Calculated properties

At the r²SCAN+D3(BJ) level, tetragonal Cd$_{2}$SeTe (P-4m2) shows a calculated largest energy gap near the Fermi level of 1.039 eV and a calculated HOMO-LUMO gap of 1.039 eV. At the DFT-PBE level, Zn substituting for Mg (next to 1 Se and 3 Te) in Mg3SeTe2 (Imm2) (1 in 15) shows a calculated largest energy gap near the Fermi level of 2.104 eV and a calculated HOMO-LUMO gap of 2.104 eV. According to PBE+D3(BJ), rhombohedral AgCl$_{2}$Li (R3m) has a calculated largest energy gap near the Fermi level of 2.357 eV and a calculated HOMO-LUMO gap of 2.357 eV. According to hybrid DFT (HSE06), monoclinic Al$_{2}$B$_{3}$N$_{4}$P (Cm) (remark: doubtful) has a calculated largest energy gap near the Fermi level of 1.055 eV. According to PBE0, rhombohedral Al$_{3}$InO$_{6}$ (R3) has a calculated largest energy gap near the Fermi level of 5.971 eV and a calculated HOMO-LUMO gap of 5.971 eV. At the HSE06@PBE level, CdZnSSe (P3m1) shows a calculated largest energy gap near the Fermi level of 1.500 eV and a calculated HOMO-LUMO gap of 1.500 eV. As measured, Cd0.5Zn0.5S0.5Se0.5 (wurtzite, P63mc) has a band gap of 2.45 eV (film, 300 K, optical transmission). According to DFT-PBEsol, a neutral vacancy on the C sublattice ($\mathrm{V_{C}}$) (site 1 of 5) in monoclinic C$_{5}$Si$_{4}$Sn (Cm) (30 atoms per supercell) (remark: doubtful: the moment doesn't fit the electron count, so bands are partly filled on this k-mesh) has a calculated largest energy gap near the Fermi level of 0.921 eV and a calculated HOMO-LUMO gap of 0.000 eV. According to PBE+D3(BJ), Se-site As ($\mathrm{As_{Se}}$) (next to 1 Bi and 2 Sb) in orthorhombic BiI$_{2}$SbSe$_{2}$ (Pmn2$_{1}$) (sublattice concentration 1/8) has a calculated largest energy gap near the Fermi level of 1.057 eV and a calculated HOMO-LUMO gap of 0.000 eV. According to SCAN, N substituting for O (site 3 of 5) in Li2H2SeO5 (P21) (10% N) has a calculated largest energy gap near the Fermi level of 1.881 eV and a calculated HOMO-LUMO gap of 1.755 eV. At the PBE+D3(BJ) level, a neutral vacancy on the Te sublattice ($\mathrm{V_{Te}}$) in rhombohedral InSbSe$_{2}$Te (R3m) (35 atoms per supercell) shows a calculated largest energy gap near the Fermi level of 0.209 eV and a calculated HOMO-LUMO gap of 0.000 eV. According to DFT-PBEsol, a neutral vacancy on the Nb sublattice ($\mathrm{V_{Nb}}$) in ilmenite LiNbO$_{3}$ (40 atoms per supercell) has a calculated largest energy gap near the Fermi level of 2.606 eV and a calculated HOMO-LUMO gap of 0.000 eV. In experiments on undoped LiNbO3 (R3c), the optical gap is 3.81 eV (powder, direct allowed Tauc fit, UV-Visible Tauc plot). At the DFT-PBE level, Al-site Si ($\mathrm{Si_{Al}}$) (site 1 of 2) in rhombohedral Al$_{4}$C$_{3}$ (R-3m) (sublattice concentration 1/16) shows a calculated largest energy gap near the Fermi level of 1.434 eV and a calculated HOMO-LUMO gap of 0.000 eV. When undoped Al4C3 (R-3m) is measured, the band gap is 2.3 eV (single crystal, optical absorption). At the HSE06@PBE level, orthorhombic GeO$_{8}$Si$_{3}$ (Cmmm) shows a calculated largest energy gap near the Fermi level of 6.070 eV and a calculated HOMO-LUMO gap of 6.070 eV. According to HSE06@PBE, a neutral vacancy on the O sublattice ($\mathrm{V_{O}}$) (site 2 of 2) in orthorhombic CO$_{4}$Si (C222$_{1}$) (24 atoms per supercell) has a calculated largest energy gap near the Fermi level of 7.547 eV and a calculated HOMO-LUMO gap of 7.547 eV. At the DFT (r2SCAN) level, trigonal Ge$_{3}$Si (P3m1) shows a calculated largest energy gap near the Fermi level of 0.323 eV and a calculated HOMO-LUMO gap of 0.323 eV. At the optB88-vdW level, a neutral vacancy on the Zn sublattice ($\mathrm{V_{Zn}}$) in tetragonal CdTe$_{2}$Zn (I-42d) (32 atoms per supercell) shows a calculated largest energy gap near the Fermi level of 1.019 eV and a calculated HOMO-LUMO gap of 0.000 eV.